Calculated properties

| formula | symmetry | case | method | volume [Å³/atom] | lab value |
|---|---|---|---|---|---|
| Cs5AcTe8 | I-4 | - | r²SCAN+rVV10 | 47.9 | - |
| K₂Mg(TeO₃)₂ | R3̄m | - | r²SCANh | 16.6 | - |
| cubic antiperovskite Ca₃SbN | - | - | r2SCAN meta-GGA | 22.8 | volume = 22.87 Å³/atom (diffraction) |
| LiLu₂Al | Fm3̄m | - | r2SCAN meta-GGA | 22.3 | - |
| Te3Cl2 | P2/c | - | r²SCAN+D4 | 35.2 | Te3Cl2 (P21/c): volume = 30.26 Å³/atom (diffraction) |
| GaOBr | Pca2₁ | - | r²SCAN+rVV10 | 21.1 | - |
| LaAu₄ | I4/mmm | - | r2SCAN meta-GGA | 21.7 | - |
| Sr₂Ag₃Ge₅ | P4̄m2 | - | r2SCAN meta-GGA | 21.8 | - |
| SbF₃ | Ama2 | - | HSE06+D3 | 16.2 | volume = 16.76 Å³/atom (diffraction) |
| Lu₃YB₄ | P6̄m2 | - | r2SCAN meta-GGA | 15.7 | - |
| BaHf₂O₅ | Cmmm | - | r2SCAN meta-GGA | 14.1 | - |
| LuHfAu4 | P4/mmm | - | r2SCAN meta-GGA | 19.0 | - |
| Nb9O21(PO4) | I-4 | - | r2SCAN meta-GGA | 13.4 | volume = 13.31 Å³/atom (diffraction) |
| SrC₂O₂N₂ | R3c | - | r2SCAN meta-GGA | 12.2 | volume = 12.28 Å³/atom (diffraction) |
| ZrRuAs | P-62m | - | r²SCAN+rVV10 | 16.3 | - |
| GaThN | Cmcm | - | r2SCAN meta-GGA | 20.9 | - |
| Cd₂P₂Se₆ | R3̄ | - | HSE06+D3 | 23.4 | - |
| Li₂BeSi₂ | I4₁/amd | - | r2SCAN meta-GGA | 13.1 | - |
| NaCuCl₂ | I4/mcm | NSP calculation | r2SCAN meta-GGA | 19.3 | - |
| Ho₃ScAs₄ | Pm3̄m | - | r2SCAN meta-GGA | 23.3 | - |
| CsTaWO6 | R3m | - | r2SCAN meta-GGA | 14.5 | - |
| CaAcRuIr₃ | R3m | - | DFT (PBE) | 19.4 | - |
| YNiSb₂ | P4/nmm | - | r2SCAN meta-GGA | 22.5 | - |
| Nb4CuSn2B | I4/mcm | - | r2SCAN meta-GGA | 16.7 | - |
| BeV₂O₆ | C2 | - | r²SCAN+rVV10 | 11.3 | - |
| BaPtC₃ | P6/mmm | - | r2SCAN meta-GGA | 16.3 | - |
| Ti₄Mo₂TcCu | P4/mmm | - | DFT (PBE) | 15.4 | - |
| perovskite CaCoH₃ | - | - | DFT (PBEsol) | 8.3 | - |
| PbHgBr₄ | C2/m | - | rev-vdW-DF2 | 32.7 | - |
| Pb₂(CO₃)(SeO₃) | R3m | - | r²SCAN+rVV10 | 14.3 | - |
| Cs₂LuAuI₆ | Fm3̄m | - | r²SCAN+rVV10 | 41.7 | - |
| WBeB | P6̄m2 | - | r2SCAN meta-GGA | 9.2 | - |